DFT results

crystal  space group  system  theory  remark  result  experimental value
tetragonal Au<sub>2</sub>ZnSiS<sub>4</sub>  I-4  -  mTASK  -  calculated smallest direct gap 1.875 eV  -
monoclinic MgTiVO<sub>4</sub>  Cm  -  PBEsol  not the ground state  formation energy -2.66 eV/atom  -
rhombohedral Sc<sub>2</sub>In<sub>2</sub>C  R-3m  -  v2-sregTM  -  calculated band gap 0.00 eV  -
Ti6Fe7  R-3m  -  r2SCAN  doubtful  density of states within about 0.4 eV of the Fermi level 0.746 states/eV per atom; spin polarisation near the Fermi level -7.02 %; largest spin moment on one atom 2.198 μB  -
NiIr2Cu21  P2/m  -  HSE12  -  volume 12.1 Å³/atom  -
rhombohedral Ba<sub>2</sub>PBr  R-3m  -  HSE06  -  calculated smallest direct gap 1.998 eV; shear modulus (Hill average) 15.82 GPa; Young's modulus (Hill average) 39.92 GPa; elastic constant C11 54.50 GPa; elastic constant C12 17.15 GPa; elastic constant C13 17.77 GPa  -
Mn3Ni5  Cmmm  -1% uniaxial strain along [010]  PET-OMat-S (machine-learned potential)  -  volume 11.7 Å³/atom  -
Ru2NiAl2  I4mm  -  RPA@r2SCAN  -  formation energy -0.41 eV/atom  -
orthorhombic Mn<sub>2</sub>Co<sub>3</sub>Al  Cmmm  uniaxial strain ∥ [001]: -0.5%  PBEsol  -  volume 11.1 Å³/atom  -
trigonal NaGeBiTe<sub>3</sub>  P3m1  -  DD-r2SCANH  -  calculated band gap 1.35 eV  -
tetragonal AcInOS<sub>2</sub>  P4/nmm  -  HSE06  -  electron effective mass 1.09 m_e  -
triclinic C<sub>26</sub>H<sub>10</sub>F<sub>2</sub>N<sub>4</sub>S<sub>2</sub>  P-1  under 4 GPa pressure  HSE06+D3  -  lattice constant a 6.571 Å; lattice constant b 7.452 Å; lattice constant c 8.717 Å; density 1.899 g/cm³; mean distance to the nearest neighbour 1.214 Å; shortest distance from H to its first shell of neighbours 1.074 Å  C26H10F2N4S2 (P-1): a = 7.161, b = 7.949, c = 9.108 Å (on the paper's own axes)
hexagonal InB<sub>2</sub>P<sub>3</sub>  P6<sub>3</sub>/m  -  r2SCAN+rVV10  -  formation energy 0.12 eV/atom  -
WMoSeTe3  P3m1  -  vdW-DF-cx  -  formation energy -0.24 eV/atom  -
MoCoGaC  P63mc  -  HSE06  -  shear modulus (Hill average) 105.2 GPa; Young's modulus (Hill average) 271.4 GPa; energy relative to the P-3m1 structure -7.43 meV/atom; Poisson's ratio (Hill average) 0.289; longitudinal speed of sound in a polycrystal 6.476 km/s; transverse speed of sound in a polycrystal 3.527 km/s  -
monoclinic Mg<sub>6</sub>Te<sub>5</sub>Se  C2/m  under +2.4% shear between [001] and [010]  SevenNet-l3i5 (machine-learned potential)  -  energy relative to the unstrained cell 1.245 meV/atom; shear stress 0.647 GPa  -